First-principles data

| crystal | symmetry | case | method | result | experimental value |
|---|---|---|---|---|---|
| Sn6Se2TeS3 | C2, monoclinic | - | r2SCAN meta-GGA | a-axis lattice constant 7.282 Å; lattice parameter b 13.25 Å; c 7.306 Å; conventional unit-cell parameter β 110.6 °; mean Te–neighbor distance (6 nearest neighbors) 3.141 Å; mean S–neighbor distance (6 nearest neighbors) 2.996 Å | - |
| RhIr3Sr2 | R-3m, rhombohedral | - | GGA-PBEsol | a-axis lattice constant 5.347 Å; c 13.48 Å; crystal density 12.76 g cm⁻³; mean NN distance 2.837 Å | - |
| AgZnAsO4 | I-4 | +0.75% biaxial strain in the (001) plane | r2SCAN meta-GGA | a-axis lattice constant 5.085 Å; c 7.875 Å; crystal density 5.090 g cm⁻³; mean NN distance 1.832 Å; out-of-plane strain ε⊥ for the (001) orientation -1.654 % | - |
| hexagonal Al4SiC4 | - | - | HSE06 hybrid DFT | a-axis lattice constant 3.270 Å; c 21.67 Å; crystal density 3.046 g cm⁻³; mean NN distance 1.935 Å; minimum first-shell distance around C 1.859 Å; longest center-to-vertex distance in the C coordination polyhedron 2.143 Å | a = 3.28, c = 21.7 Å (hexagonal, X-ray diffraction), density 3.03 g/cm³ (hexagonal) |
| InPd3 | R-3m, rhombohedral | - | r2SCAN meta-GGA | a-axis lattice constant 5.659 Å; c 6.916 Å; crystal density 11.28 g cm⁻³; mean NN distance 2.825 Å; mean In–neighbor distance (12 nearest neighbors) 2.827 Å | - |
| PbBiVO5 | P-1 | at 7.5 GPa | GGA-PBEsol | a-axis lattice constant 5.406 Å; lattice parameter b 6.780 Å; c 7.069 Å; crystal density 8.387 g cm⁻³; mean NN distance 1.903 Å; minimum first-shell distance around O 1.692 Å | PbBiVO5 (P-1): a = 5.609, b = 7.111, c = 7.298 Å (298 K, X-ray and neutron diffraction, on the paper's own axes) |
| WMo2O8 | P-3m1 | +1.5% biaxial strain in the (0001) plane | r²SCAN+rVV10 | a-axis lattice constant 5.721 Å; c 5.806 Å; crystal density 5.082 g cm⁻³; mean NN distance 1.790 Å; minimum first-shell distance around O 1.708 Å; longest center-to-vertex distance in the O coordination polyhedron 1.933 Å | - |
| NiAs-type ScTe | P63/mmc | - | r2SCAN meta-GGA | a-axis lattice constant 4.136 Å; c 6.924 Å; crystal density 5.586 g cm⁻³; mean NN distance 2.950 Å; minimum first-shell distance around Sc 2.950 Å; longest center-to-vertex distance in the Sc coordination polyhedron 2.950 Å | a = 4.12, c = 6.748 Å (NiAs type), density 5.65 g/cm³ (hexagonal, 298 K) |
| HgZn7S6Te2 | P3m1 | +1% biaxial strain in the (0001) plane | r2SCAN meta-GGA | a-axis lattice constant 4.021 Å; c 26.04 Å; crystal density 5.034 g cm⁻³; mean NN distance 2.387 Å; minimum first-shell distance around Te 2.560 Å; longest center-to-vertex distance in the Te coordination polyhedron 2.643 Å | - |
| ordered Ge0.25Si0.75 | P2/m, monoclinic | - | r2SCAN meta-GGA | a-axis lattice constant 6.727 Å; lattice parameter b 3.887 Å; c 6.729 Å; crystal density 3.141 g cm⁻³; mean NN distance 2.364 Å; conventional unit-cell parameter β 109.5 ° | - |
| ordered Sc2In0.5Al0.5 | P-6m2, hexagonal | - | r2SCAN meta-GGA | a-axis lattice constant 4.963 Å; c 6.236 Å; crystal density 4.015 g cm⁻³; mean NN distance 2.923 Å; minimum first-shell distance around Sc 2.865 Å; longest center-to-vertex distance in the Sc coordination polyhedron 3.281 Å | - |
| ordered Cd0.2Zn0.8S0.6Te0.4 | R3m, rhombohedral | - | HSE06 hybrid DFT | a-axis lattice constant 4.108 Å; c 50.43 Å; crystal density 4.904 g cm⁻³; mean NN distance 2.422 Å; minimum first-shell distance around Zn 2.329 Å; longest center-to-vertex distance in the Zn coordination polyhedron 2.654 Å | - |